First-principles data

RbInTe2, (101) film, ~8 Å thick, outermost Rb replaced by Cs | HSEsol | E_vac − E_CBM: 2.93 eV
o-HfO2(100) slab (Pca2_1, no. 29), 10.5 Å thick film | r2SCAN+rVV10 | E_vac − E_CBM: 2.89 eV [observed: HfO2 (phase not stated): electron affinity = 2.7 eV]
trigonal BaZnO2(10-10) slab (P3_121, no. 152), 17.0 Å thick film | PBEsol | E_vac − E_CBM: 2.24 eV
Mg2Pb, (110) film, about 10 Å thick | r2SCAN | E_vac − E_CBM: 3.65 eV
rhombohedral RbLaS2(11-20) slab (R-3m, no. 166), 8.5 Å thick film | PBEsol | E_vac − E_CBM: 1.83 eV
tetragonal Cd2ZnS2Se(100) slab (I-4m2, no. 119), 8.1 Å thick film | TPSS | E_vac − E_CBM: 3.98 eV
hexagonal Sb2Ge3O9 (P6_3/m, no. 176), sheet, N = 2 layers | r2SCAN+rVV10 | E_vac − E_CBM: 2.00 eV
orthorhombic SnSeS(110) slab (Imma, no. 74), 8.0 Å thick film | r2SCAN | E_vac − E_CBM: 5.05 eV
cubic AlAs(110) slab, 6.0 Å thick film | vdW-DF | E_vac − E_CBM: 4.64 eV [observed: AlAs (F-43m): electron affinity = 3.5 eV (approximate value)]
trigonal Mg4S3Te(11-20) slab (P3m1, no. 156), 8.3 Å thick film | rSCAN | E_vac − E_CBM: 3.00 eV
Ge2SiH, sheet, with Cl for the outermost H | PBEsol | E_vac − E_CBM: 5.13 eV
monoclinic CsSc3Au2Te6(110) slab (C2/m, no. 12), 8.0 Å thick film | LDA | E_vac − E_CBM: 4.37 eV
rutile TiO2(001) slab, 8.9 Å thick film | PBE | E_vac − E_CBM: 3.93 eV [observed: TiO2 (rutile, P42/mnm): electron affinity = 4 eV (single crystal, vacuum-reduced n-type, derived using Au work function 4.9 eV, Au Schottky barrier height)]
wurtzite CdTe (P63mc), (11-20) surface, 11.7 Å film | PBE | E_vac − E_CBM: 3.97 eV [observed: CdTe (cubic, F-43m): electron affinity = 4.28 eV]
alpha-quartz SiO2(10-10) slab (P3_121, no. 152), 5.7 Å thick film | PW91 | E_vac − E_CBM: 5.15 eV [observed: SiO2 (amorphous): electron affinity = 0.9 eV (300 K, approximate)]
Mg4ZnO5, (100) film, approx. thickness: 9 Å, orientation: {211} (parent cubic basis) | HSE06 | E_vac − E_CBM: 4.04 eV
GaAl3As4 (Cm), (010) surface, 9.9 Å film | r2SCAN | E_vac − E_CBM: 3.85 eV
trigonal Sc2Ge2S5 (P-3m1, no. 164), sheet, 1-layer slab | rev-vdW-DF2 | E_vac − E_CBM: 5.19 eV
hexagonal MoSSe (P6_3mc, no. 186), sheet, 1-layer slab | HSE06@PBE (remark: doubtful) | E_vac − E_CBM: 3.16 eV
hexagonal WS2 (P6_3/mmc, no. 194), sheet, N = 2 layers | r2SCAN | E_vac − E_CBM: 3.96 eV [observed: WS2 (R3m): electron affinity = 3.62 eV (film, 1 layer, inverse photoemission with UPS)]
Ge3Si2C (Imm2), (100) surface, 9.1 Å film | PW91 | E_vac − E_CBM: 4.70 eV
Al2TeSe, neutral Te vacancy in a sheet, 36-atom cell | HSE06@PBE (remark: doubtful) | E_vac − E_CBM: 3.83 eV
monoclinic Ga5AlP6(010) slab (Cm, no. 8), 5.8 Å thick film | HSE06@PBE | E_vac − E_CBM: 4.91 eV
trigonal Ga2CO(11-20) slab (P3m1, no. 156), 5.0 Å thick film | r2SCAN | E_vac − E_CBM: 5.12 eV